Calculated properties

Formula & Space group & Case & observed & Method & Mean atomic volume [Å³ per atom] \\
\hline
Sr2MnWO6 & Fm-3m & - & Sr2MnWO6 (P21/c): volume 12.92 Å³/atom (diffraction) & GGA-PBEsol & 12 \\
rhombohedral NaLiTa₂O₆ & #146 & - & - & MACE-MPA-0+D3(BJ) (machine-learned potential) & 11 \\
cubic SrTiO₃ & - & - & volume 11.91 Å³/atom (diffraction) & SevenNet-0 (machine-learned potential) & 12 \\
trigonal TiReS₂Te₂ & #156 & - & - & rev-vdW-DF2 & 22 \\
trigonal GdScO₃ & #164 & periodic 4/4 multilayer & GdScO3 (Pnma): volume 12.47 Å³/atom (diffraction) & rigid-ion Morse (force field) & 13 \\
tetragonal NaAgO & #111 & periodic 2/2 multilayer & NaAgO (I-4m2): volume 17.37 Å³/atom (diffraction) & r²SCAN & 19 \\
tetragonal SnPbSeTe & #123 & - & - & MS2 & 30 \\
orthorhombic InAlN₂ & #26 & - & - & MACE-MPA-0 (machine-learned potential) & 13 \\
monoclinic Sn₂Ge₂SSe₃ & #6 & periodic 4/4 multilayer & - & rev-vdW-DF2 & 25 \\
NbMoSe2S2 & P3m1 & 2 + 2 superlattice & - & GFN1-xTB (tight binding) & 18 \\
Lu2Au2SnGe & P3m1 & 1 + 1 superlattice & - & rev-vdW-DF2 & 21 \\
TaNbAsP & Pmm2 & 4 + 4 superlattice & - & GGA-PBEsol & 16 \\
trigonal MoWSSe₃ & #156 & periodic 2/2 multilayer & - & CHGNet 0.3.0+D3(BJ) (machine-learned potential) & 19 \\
hexagonal LuZr & #187 & periodic 1/1 multilayer & - & MACE-MPA-0 (machine-learned potential) & 26 \\
orthorhombic In₂GaAlP₄ & #25 & - & - & GFN1-xTB (tight binding) & 24 \\
hexagonal YGe₂ & #191 & - & - & r²SCAN & 21 \\